Calculated properties

optB88-vdW gives the (001) Y₂Ge₃ surface (Immm) (t_film = 8.3 Å) a density of states within about 0.2 eV of the Fermi level of 0.583 states/eV per atom.
r2SCAN+rVV10+SOC predicts that the (010) Hf₆CN₅ surface (Cmmm) (t_film = 13.6 Å) has a density of states within about 0.2 eV of the Fermi level of 0.255 states/eV per atom.
HISS gives the (110) V₂RhPt₃ surface (Pmm2) (t_film = 4.4 Å) a density of states within about 0.2 eV of the Fermi level of 0.386 states/eV per atom.
r2SCAN+SOC predicts that the (100) surface of Sc2Pd2Ag (P4/mbm) (11.0 Å film) (remark: doubtful) has a density of states within about 0.2 eV of the Fermi level of 0.651 states/eV per atom.
DFT-PBEsol predicts that a (001)-oriented slab of LaCuIn₂ (thickness ≈ 11 Å, indices referred to the ordered cell, Ga substituted for the outermost In) has a density of states within about 0.2 eV of the Fermi level of 0.706 states/eV per atom.
HSEsol predicts that CaLaCo₄P₄ (P4/mmm) has a density of states within about 0.2 eV of the Fermi level of 0.366 states/eV per atom, a spin polarisation near the Fermi level of 4.36 % and a largest spin moment on one atom of 0.949 μB.
DFT-r2SCAN predicts that the (11-20) SrMgPd₂ surface (R-3m) (t_film = 13.5 Å) has a density of states within about 0.2 eV of the Fermi level of 0.432 states/eV per atom.
HSE12s predicts that the (100) Au₃Cu surface (I4/mmm) (t_film = 4.0 Å) has a density of states within about 0.2 eV of the Fermi level of 0.268 states/eV per atom.
DFT-r2SCAN predicts that the (010) surface of HfIn2 (Cmmm) (6.7 Å film) (remark: doubtful) has a density of states within about 0.2 eV of the Fermi level of 0.471 states/eV per atom.
DFT-r2SCAN predicts that the (010) surface of Ca3Ir2Ge4 (C2/m) (8.6 Å film) has a density of states within about 0.2 eV of the Fermi level of 0.388 states/eV per atom.
DFT-PBEsol gives the (010) Ni₃CuSn₃ surface (Cm) (t_film = 4.0 Å) a density of states within about 0.2 eV of the Fermi level of 0.944 states/eV per atom.
BEEF-vdW predicts that the (100) surface of RhNiP (P4/nmm) (8.7 Å film) has a density of states within about 0.2 eV of the Fermi level of 0.483 states/eV per atom.
DFT-HSE06 predicts that the (010) CaIr₂B₂ surface (Fddd) (t_film = 9.2 Å) has a density of states within about 0.2 eV of the Fermi level of 0.286 states/eV per atom.
HSEsol predicts that the (11-20) RhCoPt₂ surface (R-3m) (t_film = 4.0 Å) has a density of states within about 0.2 eV of the Fermi level of 0.353 states/eV per atom and a largest spin moment on one atom of 2.469 μB.
DFT-HSE06 gives the (10-10) Ca₂RuGa₃ surface (P6₃/mmc) (t_film = 14.2 Å) a density of states within about 0.2 eV of the Fermi level of 0.454 states/eV per atom.
DFT-PBEsol gives the (110) TiIrCoSi surface (F-43m) (t_film = 8.3 Å) (remark: not the ground state) a density of states within about 0.2 eV of the Fermi level of 0.594 states/eV per atom, a spin polarisation near the Fermi level of 0.62 % and a largest spin moment on one atom of 0.698 μB.
DFT-r2SCAN gives a (10-10) film of Ba2TiMnSe6 (about 12 Å thick, with Te for the outermost Se) a density of states within about 0.2 eV of the Fermi level of 0.269 states/eV per atom, a spin polarisation near the Fermi level of 12.46 % and a largest spin moment on one atom of 3.159 μB.
TM predicts that La₂PtSi₂ (C2/m) has a density of states within about 0.2 eV of the Fermi level of 0.563 states/eV per atom.
DFT-r2SCAN predicts that Cr₄Al (I4/m) has a density of states within about 0.2 eV of the Fermi level of 0.594 states/eV per atom.
Experimentally, CrGa2Sb2 (orthorhombic Iba2) has an ordered moment of 1.5 μB (ceramic, for Cr, SQUID magnetometry). optB86b-vdW gives CrGa2Sb2 (Ibam) a density of states within about 0.2 eV of the Fermi level of 0.198 states/eV per atom, a spin polarisation near the Fermi level of -3.90 % and a largest spin moment on one atom of 1.952 μB.
HSE12 predicts that the (100) Hf₂NiZnN surface (P4/nmm) (t_film = 11.9 Å) has a density of states within about 0.2 eV of the Fermi level of 0.320 states/eV per atom.
DFT (LDA) gives the (100) La₂AlSi surface (P2₁/m) (t_film = 11.7 Å) a density of states within about 0.2 eV of the Fermi level of 1.189 states/eV per atom.
DFT-HSE06 gives ZnIn₅Ga₄ (C2/m) (remark: doubtful) a density of states within about 0.2 eV of the Fermi level of 0.334 states/eV per atom.
DFT (LDA) predicts that VCo4Al5 (P4/mmm) has a density of states within about 0.2 eV of the Fermi level of 0.500 states/eV per atom.